{"formula": "Ca3PtNi8", "sg": "R-3m", "case": "Sr substituting for Ca (20-fold site), 1 in 9", "xc": "r2SCAN", "unit-cell edge length a [angstrom]": 4.989, "lattice parameter c [angstrom]": 24.66, "⟨d⟩ from the doped site to its 20 NNs [angstrom]": 3.123, "lattice volume change on a per-atom basis [%]": 0.855}
{"formula": "orthorhombic Ag2CdS4Si", "sg": "Pmn21", "case": "Se-on-S substitution (site 1 of 3), substituted fraction x = 1/16", "lab value": "undoped Ag2CdS4Si (Pmn21): band gap 2.56 eV (powder, diffuse reflectance)", "xc": "TPSSh", "calculated largest energy gap near the Fermi level [eV]": 1.866, "calculated energy gap between occupied and unoccupied states [eV]": 1.866}
{"formula": "tetragonal NaRbSe", "sg": "P4/nmm", "xc": "HSEsol", "conduction-band effective mass [mₑ]": 0.25}
{"formula": "BaAg2Sb2", "sg": "P4/nmm", "case": "(110) surface, 9.5 Å film", "xc": "r2SCAN+SOC", "near-Fermi-level density of states (DOS, window half-width ≈ 0.2 eV) [states/eV per atom]": 0.449}